DFT results

[HSE] SSeSn, nanosheet, same cell size and shape as PtSSe (remark: doubtful): electron affinity = 4.99 eV
[GFN1-xTB (tight binding)] AlAs₄Ga₃ [Amm2], P = 1.5 GPa: cell volume per atom = 22.8 Å^3/atom
[MACE-MPA-0 (machine-learned potential)] AlBi₂CoO₆ [P4/mmm]: lowest zone-centre optic mode frequency (negative when imaginary) = -243.8 cm⁻¹
[GGA-PBE] CoCu₂Ni [Pmm2], uniaxial strain ε = +1% along [001]: distance from Co to its farthest first-shell neighbor = 2.563 angstrom, average lateral strain = -0.293 %
[r²SCAN] W3Nb [Pm-3m]: D(E) averaged from about 0.2 eV below to about 0.2 eV above E_F = 1.375 states/eV per atom, average Fermi velocity = 3.309 10⁵ m/s
[MACE-MPA-0 (machine-learned potential)] MoNi3Ge2Si2 [Pm]: formation energy = -0.31 eV per atom
[GGA-PBEsol] cubic perovskite barium metatitanate, +2.4% (111) biaxial strain: calculated energy band gap = 1.52 eV [experimental value: unstrained BaTiO3 (Pm-3m): band gap = 3.41 eV (thermal gap from high-temperature equilibrium conductivity (above 600 C), conductivity minimum vs PO2)]
[PBE+D3(BJ)] orthorhombic silicon(IV) sulfide, P = 2 GPa: lowest zone-centre optic mode frequency (negative when imaginary) = 114.5 cm⁻¹, average high-frequency dielectric constant = 4.886, long-wavelength index of refraction (isotropic average) = 2.211
[PBE+U] CsIn2FeF10 [Pmma]: formation energy = -2.84 eV per atom
[PET-MAD-S 1.6 (machine-learned potential)] nickeline (nickel monoarsenide), uniaxial strain ε = +2.25% along [112̄0]: cell volume per atom = 14.1 Å^3/atom [experimental value: unstrained NiAs (P63/mmc): volume = 14.07 Å³/atom (diffraction)]
[GGA-PBEsol] CoMoSi [F4̄3m], -3% (001) biaxial strain, out-of-plane dimension fixed: D(E) averaged from about 0.2 eV below to about 0.2 eV above E_F = 1.357 states/eV per atom, average Fermi velocity = 1.995 10⁵ m/s, spin polarization near the Fermi level = 12.94 %, largest atomic spin magnetic moment = 0.151 μB, strain-induced change in total energy = 43.82 meV atom⁻¹, half-trace of the in-plane stress tensor (compression negative) = -17.85 GPa
[GGA-PBE] wurtzite aluminum monophosphide: lowest zone-centre optic mode frequency (negative when imaginary) = 105.1 cm⁻¹
[EAM (force field)] CsCl-type cobalt monoaluminide, +2% (001) biaxial strain, out-of-plane dimension fixed: strain-induced change in total energy = 7.574 meV atom⁻¹, half-trace of the in-plane stress tensor (compression negative) = 4.189 GPa
[GGA-PBE] WSe2, sheet, +1% biaxial strain in its plane: strain-induced change in total energy = 2.328 meV atom⁻¹, avg. in-plane σ_2D (tension > 0) = 1.371 N/m
[DFT-LDA] As₅In₄NSbSc [P3m1], same cell size and shape as In₄ScAlAs₅N: D(E) averaged from about 0.4 eV below to about 0.4 eV above E_F = 0.264 states/eV per atom
[r²SCAN] CrNNb [P4/nmm], -1% (001) biaxial strain (remark: without LO-TO splitting): ω_max(Γ) = 597 cm⁻¹
[GGA-PBEsol] PbF2 [P212121]: formation energy = -2.27 eV per atom [experimental value: PbF2 (phase not stated): formation enthalpy = -677 kJ/mol (298 K)]
[GGA-PBE] AlPPt₂Ti₂ [R3m]: hole conductivity effective mass (directional harmonic mean) = 0.944 mₑ
[GW (G0W0@PBE)] Be₂MgN₂ [P3̄m1]: calculated energy band gap = 5.69 eV
[WC] C₂Co₃Cu₃Mg₂ [P4̄m2] (remark: doubtful: it includes the strain energy of another functional's geometry): formation energy = 0.08 eV per atom
[GGA-PBEsol] C₂In₂Mn₃Ru₃ [P4mm]: cell volume per atom = 12.7 Å^3/atom
[GGA-PBEsol] copper zinc tin selenide [I4̄2m], P = 8 GPa: dilatation ΔV/V = -9.166 %
[GGA-PBEsol] wurtzite carborundum, -1% (0001) biaxial strain (remark: without LO-TO splitting): ω_max(Γ) = 835 cm⁻¹ [experimental value: unstrained SiC (3-layer polytype, F-43m): highest zone-centre phonon = 795 cm⁻¹ (Raman)]
[HSE] BrCs₃I₂ [P4/mmm]: calculated E_g (direct) = 5.072 eV
[GGA-PBE] BaSrNb2O6 [P4/mmm]: bulk modulus B_0 = 172 GPa
[GGA-PBEsol] B2 MgY [Pm-3m]: D(E) averaged from about 0.2 eV below to about 0.2 eV above E_F = 1.257 states/eV per atom, average Fermi velocity = 2.964 10⁵ m/s, temperature of fusion (T_fus) = 1088 K [experimental value: melting point = 934 °C (incongruent (peritectic decomposition))]
[mBJ] Na₃S₃SbSe [R3m]: hole conductivity effective mass (directional harmonic mean) = 1.199 mₑ
[RPBE] α-elemental iron: elastic constant C12 = 134.2 GPa, elastic constant C44 = 81.59 GPa, largest atomic spin magnetic moment = 2.282 μB, polycrystalline Poisson's ratio ν (Hill average) = 0.320, polycrystalline P-wave velocity = 5.799 km/s, polycrystalline shear wave velocity = 2.981 km/s [experimental value: C12 = 141 GPa (α, single crystal), C44 = 116 GPa (bcc, 250 K), ordered moment = 2.22 μB (bcc, for Fe, polarised neutron diffraction), Poisson's ratio = 0.28 (α, 293 K), longitudinal speed of sound = 5957 m/s (293 K, soft iron), transverse speed of sound = 3.1 km/s (bcc, 298 K)]
[LAK] Al₄As₃P [Pmm2]: bulk modulus B_0 = 77 GPa
[EAM (force field)] Co₂Fe₂NiPt [P4mm], +1.2% (001) biaxial strain: strain-induced change in total energy = 1.677 meV atom⁻¹, half-trace of the in-plane stress tensor (compression negative) = 1.958 GPa
[rVV10] Ge₂MoRu [P2₁] (remark: doubtful: it includes the strain energy of another functional's geometry): formation energy = -0.07 eV per atom
[GGA-PBE] AlIn₃N₄ [Cm]: cell volume per atom = 14.8 Å^3/atom